Computed values

LDA predicts that Li<sub>2</sub>IrReO<sub>6</sub> (space group R3) ((0001)-plane biaxial strain: +2%) (remark: doubtful: the gap is so narrow that the bands may be crossed or inverted) has a calculated direct band gap of 0.451 eV.

PBEsol predicts that CuBS<sub>2</sub> (space group I-42d) ((001)-plane biaxial strain: +2.4%) has an a-axis length of 5.065 Å, a unit cell dimension c of 8.772 Å, a mass per unit volume of 4.088 g/cc, an average nearest-neighbor distance of 2.029 Å, a minimum first-shell distance around S of 1.947 Å and a d<sub>max</sub> from S to its first coordination shell of 1.947 Å. When unstrained CuBS2 (I-42d) is measured, a = 5.044, c = 8.947 Å (powder X-ray diffraction).

SevenNet-0 (machine-learned potential) predicts that ThIr2Si2 (space group P4/nmm) (+3% biaxial strain in the (001) plane, other dimensions held) has a softest optical mode frequency at q = 0 (negative if unstable) of 21.94 1/cm.

CHGNet 0.3.0 (machine-learned potential) gives W<sub>3</sub>MoGe<sub>3</sub>Si<sub>5</sub> (space group Cm) (+1.6% [001] uniaxial strain, lateral dimensions fixed) an elastic strain energy of 1.218 meV atom⁻¹ and a uniaxial tensile stress (negative in compression) of 1.663 GPa.

PBEsol predicts that CoFe2O4 (space group Fd-3m) (at 5 GPa) has a density of states within about 0.4 eV of the Fermi energy of 0.794 states/eV per atom, a spin polarization ratio near the Fermi energy of -91.35 % and a highest spin moment of any atom of 2.123 μ_B.

GW (G0W0@PBE) gives Ca<sub>2</sub>Ge (space group Fm-3m) a calculated E<sub>g</sub> of 1.13 eV.

MACE-MPA-0 (machine-learned potential) gives rocksalt CsBr (space group Fm-3m) ((001)-plane biaxial strain: -4.5%) (remark: without LO-TO splitting) a highest-frequency Γ mode without LO–TO splitting of 100 1/cm. Experimentally, unstrained CsBr (Pm-3m) has a highest zone-centre phonon of 76.39 cm⁻¹ (measured phonon dispersion).

PET-MAD-S 1.6 (machine-learned potential) gives InGa<sub>2</sub>B<sub>3</sub>As<sub>2</sub>P<sub>4</sub> (space group P1) a VRH shear modulus G of 64.03 GPa, a VRH Young's modulus of 157.0 GPa, a ν (Hill average) of 0.226, a H<sub>V</sub> (empirical estimate) of 9.668 GPa, a longitudinal sound velocity v<sub>l</sub> (polycrystalline) of 6.343 km s⁻¹ and an aggregate shear-wave velocity V<sub>S</sub> of 3.773 km s⁻¹.

SevenNet-0 (machine-learned potential) predicts that Mg<sub>6</sub>S<sub>4</sub>SeTe (space group P3m1) has a softest optical mode frequency at q = 0 (negative if unstable) of 30.88 1/cm.

PBEsol gives TaZrC<sub>2</sub> (space group P4/nmm) an E<sub>f</sub> of -0.81 eV per atom.

PBEsol gives TlGaPAs (space group Pmm2) ((001)-plane biaxial strain: +0.75%) a volume per atom of 24.9 A^3/atom.

HSE03 predicts that a sheet of CoC2N2S2 has a highest spin moment of any atom of 0.902 μ_B.

PBE gives YTaO<sub>4</sub> (space group P-4m2) a calculated direct band gap of 2.853 eV. Experiment gives YTaO4 (C2/c) an optical gap of 5.0 eV (single crystal, absorption edge from Tauc plots of polarized transmittance).

PBEsol predicts that wurtzite SiGe ((0001) in-plane biaxial strain of -2.4%, no out-of-plane cell relaxation) has a calculated direct band gap of 0.776 eV.

r²SCAN predicts that RuRhAl<sub>2</sub> (space group P4/mmm) (remark: doubtful: it includes the strain energy of another functional's geometry) has an E<sub>f</sub> of -1.00 eV per atom.

PBEsol gives CO2 (space group P63/mmc) a volume per atom of 10.5 A^3/atom. In the lab, CO2 (Pa-3) shows a volume of 14.82 Å³/atom (150 K, diffraction).

PET-OMAD-S (machine-learned potential) predicts that Sn<sub>3</sub>STe<sub>2</sub> (space group P-3m1) has a softest optical mode frequency at q = 0 (negative if unstable) of 26.97 1/cm.

r²SCAN gives K<sub>3</sub>Sb (space group P6<sub>3</sub>/mmc) (at 2 GPa) a conduction-band effective mass of 0.19 m₀.

PBE gives K2TaNbO6 (space group R3m) (-2.25% biaxial strain in the (0001) plane) a conduction-band effective mass of 0.47 m₀.

PBEsol gives MgCdZn<sub>2</sub>O<sub>4</sub> (space group Ima2) a volume per atom of 13.5 A^3/atom.

PBE gives SrFeNO2 (space group P4/mmm) (+2% biaxial strain in the (001) plane) an a-axis length of 4.076 Å, a unit cell dimension c of 3.558 Å, a mass per unit volume of 5.321 g/cc, an average nearest-neighbor distance of 2.068 Å, a minimum first-shell distance around N of 1.779 Å and a d<sub>max</sub> from N to its first coordination shell of 1.779 Å.

PET-OMat-S (machine-learned potential) gives Si<sub>5</sub>P<sub>6</sub>O<sub>25</sub> (space group R-3) ((0001)-plane biaxial strain: +3.6%) a volume per atom of 13.0 A^3/atom.

GW (G0W0@PBE) predicts that MgZnS<sub>2</sub> (space group P-4m2) has a calculated E<sub>g</sub> of 4.02 eV.

r²SCAN gives HgPbO<sub>3</sub> (space group R32) ((0001)-plane biaxial strain: +2%) an a-axis length of 5.959 Å, a unit cell dimension c of 14.53 Å, a mass per unit volume of 10.16 g/cc, an average nearest-neighbor distance of 2.229 Å, a minimum first-shell distance around Hg of 2.285 Å and a d<sub>max</sub> from Hg to its first coordination shell of 2.285 Å.

PBEsol predicts that Zr<sub>3</sub>CN (space group R3c) ((0001) in-plane biaxial strain of +3.6%, no out-of-plane cell relaxation) has a calculated E<sub>g</sub> of 0.00 eV.

r²SCAN predicts that Zr<sub>3</sub>PtS<sub>8</sub> (space group R-3m) ((11-20) in-plane biaxial strain of -3%, no out-of-plane cell relaxation) (remark: doubtful) has a conduction-band effective mass of 0.42 m₀.

LDA predicts that TaC (space group P-62m) (with the lattice vectors of TaN) has a density of states within about 0.2 eV of the Fermi energy of 0.671 states/eV per atom, a VRH shear modulus G of 65.82 GPa, a VRH Young's modulus of 186.3 GPa, an elastic constant C<sub>11</sub> of 369.8 GPa, an elastic constant C<sub>12</sub> of 336.6 GPa and an elastic constant C<sub>13</sub> of 336.7 GPa. Experimentally, unstrained TaC (B1, Fm-3m) has a shear modulus of 220 GPa (300 K). Experimentally, unstrained TaC (Fm-3m) has a Young's modulus of 560 GPa.

LDA gives WMo (space group Cmmm) ((001)-plane biaxial strain: -3%) a calculated E<sub>g</sub> of 0.00 eV.

LDA gives In<sub>2</sub>GaSb<sub>2</sub>As (space group Cm) a calculated E<sub>g</sub> of 0.00 eV.

r²SCAN predicts that breithauptite (NiSb) (space group P6<sub>3</sub>/mmc) (+2% uniaxial deformation along [0001]) has a softest optical mode frequency at q = 0 (negative if unstable) of 132.6 1/cm.

LDA gives TiCl<sub>4</sub> (space group P2/c) a calculated E<sub>g</sub> of 2.31 eV.

rigid-ion Morse (force field) predicts that tetragonal BaTiO<sub>3</sub> ((001)-plane biaxial strain: +0.75%) (remark: doubtful) has an elastic strain energy of 0.885 meV atom⁻¹ and a mean biaxial stress (tension positive) of 1.520 GPa.